compound & space group & functional & mean atomic volume [Å3/atom] & measured \\
\hline
monoclinic ScMoO5 & C2/c, #15 & r2SCAN+U & 16.2 & - \\
Tl23Cu8TcBr48 & P-1 & r2SCAN+U+rVV10 & 29.3 & - \\
Y13HfGe7Se7 & R3 & HSE06 & 24.6 & - \\
Co2Ni3Sb & P63/m & r²SCAN & 13.5 & - \\
orthorhombic Na3VSe4 & Pnma, #62 & r2SCAN+rVV10 & 25.0 & - \\
hexagonal yttrium oxide & P-3m1, #164 & r²SCAN & 13.5 & Y2O3 (Ia-3): volume 14.89 Å³/atom (diffraction) \\
TbAl2Si2 & P-3m1 & r²SCAN & 20.0 & volume 20.00 Å³/atom (diffraction) \\
rhombohedral NdInO3 (neodymium indate) & R3c, #161 & r²SCAN & 14.1 & - \\
tetragonal Li6CaTe4 & P42/nmc, #137 & optB86b-vdW & 27.0 & - \\
trigonal TaVAuC & P-3m1, #164 & r²SCAN & 13.7 & - \\
orthorhombic K2Li2BaNiAs2S2 & Pmma, #51 & r2SCANh & 23.6 & - \\
orthorhombic Ca2Al2O5 (dicalcium aluminate) & Pmna, #53 & r²SCAN & 11.3 & - \\
rhombohedral Rh3S8 & R-3, #148 & r²SCAN & 16.7 & - \\
monoclinic BiInF8 & C2/m, #12 & HSE06+D3 & 18.0 & - \\
molybdenum trioxide-II & - & r2SCAN+rVV10 & 12.3 & MoO3 (Pnma): volume 12.69 Å³/atom (diffraction) \\
triclinic Li11AuMo6O24 & P1, #1 & HSE06 & 14.1 & - \\
hexagonal Ge2MoN4 & P-6m2, #187 & r²SCAN & 11.5 & - \\
orthorhombic SnO2 (tin dioxide) & Pbca, #61 & r²SCAN & 12.7 & SnO2 (P42/mnm): volume 11.97 Å³/atom (diffraction) \\
orthorhombic Sc2Th5S8 & Immm, #71 & r²SCAN & 23.5 & - \\
hexagonal RhIr2 & P63/mmc, #194 & r²SCAN & 14.1 & - \\
monoclinic KMg2Al2SbTe4 & C2, #5 & r2SCAN+rVV10 & 33.8 & - \\
trigonal Ba2ZnWO6 (barium zinc tungstate) & P-3m1, #164 & r2SCAN+rVV10 & 13.6 & Ba2ZnWO6 (Fm-3m): volume 13.37 Å³/atom (diffraction) \\
MgMnO3 & R3c & HSE06 & 9.3 & - \\
orthorhombic LaRu2SiC & Cmcm, #63 & r²SCAN & 16.1 & - \\